Benchmark for NaSn2F5 (P42/nbc)

Volume: measured: 17.40 Å³/atom (diffraction) | calculated: r2SCAN 17.21 Å³/atom